Simulation summary

Formula  Symmetry  measured  Method  Volume per atom [A^3/atom]
rock-salt RbBr  Fm-3m  volume = 40.65 Å³/atom (diffraction)  HSEsol  40
CaMn2O4  Pbcm  volume = 10.64 Å³/atom (2 K, diffraction)  revTPSS  11
rhombohedral cadmium(II) chloride  No. 166  volume = 24.94 Å³/atom (diffraction)  rev-vdW-DF2  25
Tl3TaS4  I-43m  volume = 28.20 Å³/atom (diffraction)  SCAN  29
A15 trivanadium silicide  No. 223  volume = 13.30 Å³/atom (diffraction)  optB88-vdW  13
chalcopyrite zinc silicon diarsenide  No. 122  -  DFT (LDA)  21
α-manganese monosulfide  No. 225  volume = 17.82 Å³/atom (diffraction)  r2SCANh  18
half-Heusler NiMnSb  No. 216  volume = 17.23 Å³/atom (diffraction)  PBE+D3  17
hexagonal Mo5Ge3  No. 193  -  SCAN  15
orthorhombic caesium chromate  No. 62  volume = 20.71 Å³/atom (diffraction)  HSE06+D3  21
B2 ScRh  Pm-3m  volume = 16.45 Å³/atom (diffraction)  SCAN  16
foordite (tin niobate)  -  volume = 12.87 Å³/atom (diffraction)  rVV10  13
Ruddlesden-Popper ZrBa2S4  -  -  PBE+D3  27
2D layered perovskite caesium antimony iodide  -  volume = 46.04 Å³/atom (diffraction)  RPBE  57
hcp erbium metal  -  volume = 30.50 Å³/atom (43 K, diffraction)  optB86b-vdW  30
m-hafnium dioxide  -  volume = 11.53 Å³/atom (diffraction)  hybrid DFT (HSE06)  11